compound  space group  system  theory  remark  result  experimental value
MgTe  F-43m  -  HSE06+D3  -  computed least direct gap 3.52 eV; density 3.93 g/cm³  band gap 3.6 eV; MgTe (wurtzite, P63mc): density 3.86 g/cm³ (calculated density)
SnZr2S6  P-3m1  -  r2SCAN+rVV10  -  energy of formation -1.37 eV per atom  -
CoNiO3  Fddd  -  r2SCAN+U  -  bulk modulus 140 GPa  -
InPtMg  P6_3/mmc  -  the relaxation of a second structure type (r2SCAN)  -  computed change of the functional's gap to the half-Heusler form 0.00 eV; change of volume to the half-Heusler form 14.0 %  -
potassium hexachloromanganate(IV)  Fm-3m  -  HSE  -  computed band gap 2.18 eV  -
Ba2Mn3ZnGe4  P4/nmm  -  r²SCAN  -  energy of formation -0.48 eV per atom  -
Hg2CaO3  C2  -  r²SCAN  -  density 7.96 g/cm³; energy above competing phases 3 meV/atom; cohesive energy 3.33 eV/atom  -
Ga2GeO5  Pmmn  -  r2SCAN+U  -  energy of formation -2.04 eV per atom  -
MgBeTe2  Pna21  -  r²SCAN  -  volume 27.8 Å³ per atom  -
MoTl2Se4  C2  -  r²SCAN  -  density 6.80 g/cm³; energy above competing phases 32 meV/atom; cohesive energy 3.35 eV/atom  -
Zn2CaO3  Imm2  -  r²SCAN  -  volume 12.6 Å³ per atom  -
CaAgSe2  Fd-3m  -  r²SCAN  -  density 5.32 g/cm³; energy above competing phases 220 meV/atom; cohesive energy 3.50 eV/atom; states at Fermi level 1.23 per eV per atom  -
aluminium fluoride  R3m  -  r²SCAN  -  volume 13.2 Å³ per atom  AlF3 (R-3c): volume 10.90 Å³/atom (diffraction)
CuTa4C3  P6_3/mmc  -  r²SCAN  -  volume 12.4 Å³ per atom  -
NiCo2Fe3  P4/mmm  -  r²SCAN  -  volume 11.4 Å³ per atom  -
lithium superoxide  Fdd2  spin polarization neglected  r²SCAN  -  volume 8.6 Å³ per atom  LiO2 (Fm-3m): volume 8.59 Å³/atom (diffraction)
TaCo2B4  Immm  -  r²SCAN  -  density 9.72 g/cm³; energy above competing phases 13 meV/atom; cohesive energy 6.47 eV/atom; states at Fermi level 0.24 per eV per atom  -
aluminum telluride  P2_1/c  -  r2SCAN+rVV10  -  density 4.35 g/cm³; cohesive energy 3.52 eV/atom  Al2Te3 (phase not stated): density 4.54 g/cm³, cohesive energy 3.36 eV per atom (heats of formation)
K8MnGa4Al3O20H4  P1  -  HSE  -  computed least direct gap 1.90 eV; computed band gap with spin-orbit coupling 1.86 eV  -
WTa3  P4/nmm  (104) surface plane  r²SCAN  -  work function 4.87 eV  -
Rb2ScSbSe4  R-3m  -  vdW-DF3-opt2  -  net moment 0.00 μB per atom  -
manganese metasilicate  C2/c  -  r2SCAN+U  -  bulk modulus 93 GPa  bulk modulus 88 GPa (clinopyroxene HP-C2/c, high-pressure phase)
BiP2O6F  P21/c  -  r2SCAN+rVV10  -  energy of formation -2.27 eV per atom  -
CoMn3Ce2B12  Pmm2  -  r²SCAN  -  energy of formation -0.56 eV per atom  -
Sc2Mn2Se5  C2/c  -  r2SCAN+rVV10  -  net moment 0.00 μB per atom  -
Ti3PdO8  P2/m  -  HSE  -  computed band gap 1.57 eV  -
V2TiO4  Pnma  -  r2SCAN+U  -  gain of the lowest order found, collinear or not, over the try's own 0.0 meV per magnetic atom; gain of a non-collinear order with the crystal held 1.9 meV per magnetic atom; gain of a non-collinear order over the lowest collinear one 0.0 meV per magnetic atom; gain of a non-coplanar order over the lowest flat or collinear one 0.0 meV per magnetic atom; lead of the lowest order, collinear or not, over parallel spins 64 meV per magnetic atom; magnetisation with spins free to turn 0.00 T  -
PdBeF6  P2_1/c  -  r²SCAN  -  volume 11.8 Å³ per atom  -
Na3K2B3  P-4m2  -  r²SCAN  the magnetic order is undecided  largest atomic moment 0.11 μB; magnetisation 0.00 T; size of the spin polarisation at Fermi level 1 %  -
IrPtBr7  Pnma  -  r2SCAN+rVV10  -  density 6.49 g/cm³; energy above competing phases -1 meV/atom; cohesive energy 3.03 eV/atom  -
strontium diazenide  Immm  -  r²SCAN  -  energy of formation -0.56 eV per atom  -
Cs2RbFeBr5F  Cm  -  r2SCAN+U  -  volume 34.5 Å³ per atom  -